Computed values

According to PBE, the (010) InGaS3 surface (Cm) (t_film = 3.8 Å) has an electron affinity of 4.5 eV.
Experiment gives IrGe (Pnma) a volume of 15.37 Å³/atom (diffraction). According to PBEsol, IrGe (Pnma) has a volume of 15 Å³/atom.